AlGaPSb [No. 160] was studied in LDA, where its formation energy from the elements equals -0.24 eV/atom.
AgBiLaSb [No. 129] was studied in PW91, where its formation energy from the elements equals -0.70 eV/atom.
Within PBE, an ultrathin sheet of GeSSe (uniaxial ΔL/L_0 = +1.2% along the in-plane direction orthogonal to a shortest lattice vector) (remark: doubtful) is found to have a CBM depth below vacuum of 5.61 eV.
Within PBEsol, Al₂As₃In₄N₃ [No. 25] ((001) in-plane biaxial strain of -3%) is found to have a cell parameter a of 3.517 Å, a b lattice parameter of 3.798 Å, a lattice parameter c of 16.86 Å, a density of 5.752 g cm⁻³, a mean nearest-neighbour distance of 2.213 Å and a distance from arsenic to the closest atom in its first coordination shell of 2.414 Å.
Within PET-OMat-S (machine-learned potential), As₃In₄Sb [No. 215] is found to have an empirically predicted hardness H_V of 3.477 GPa, a longitudinal sound velocity v_l (polycrystalline) of 3.770 km s⁻¹, a transverse wave speed c_T in a polycrystalline solid of 2.077 km s⁻¹ and an elastic-constant Debye temperature T_D of 218.6 K.
In the lab, unstrained CsBr (Pm-3m) shows a highest zone-centre phonon of 76.39 cm⁻¹ (measured phonon dispersion). CsCl-type CsBr [Pm-3m] (+2.4% biaxial strain in the (110) plane) was studied in PBE (remark: without LO-TO splitting), where its highest phonon wavenumber at q = 0 (without LO–TO splitting) equals 58 cm⁻¹.
Within PBEsol+D3(BJ), ClPSi [No. 1] (uniaxially strained by -0.8% along [001]) is found to have a harmonic mean of the directional hole effective masses of 0.368 m0.
Within PBE, Fe₂HfO₆Pb [No. 146] is found to have a density of 8.031 g cm⁻³, a mean nearest-neighbour distance of 2.023 Å, a cell parameter a of 5.441 Å, a lattice parameter c of 14.36 Å and an average distance from the Hf site to its 6 nearest neighbors of 2.109 Å.
In the lab, F2Mg (P42/mnm) shows an optical gap of 11.8 eV (single crystal). Within WC, fluorite F₂Mg is found to have a calculated lowest direct band-gap energy E_dir of 6.707 eV.
Within LAK, BTi₂ [No. 227] (remark: doubtful: it includes the strain energy of another functional's geometry) is found to have a formation energy from the elements of -0.24 eV/atom.
AlN₂Sc [No. 156] (uniaxially strained by -0.75% along [0001]) was studied in r2SCAN, where its average transverse strain equals 0.246 %.
Within PBEsol, AuInSb₂ [No. 115] (using the InGaSb₂ cell parameters) is found to have a mean nearest-neighbour distance of 2.697 Å and an average distance from the Au site to its 4 nearest neighbors of 2.654 Å.